Benchmark for KCuGaF6 (P21/c)

Volume: calculated: r²SCAN 13.38 Å³/atom | experiment: 13.52 Å³/atom (diffraction)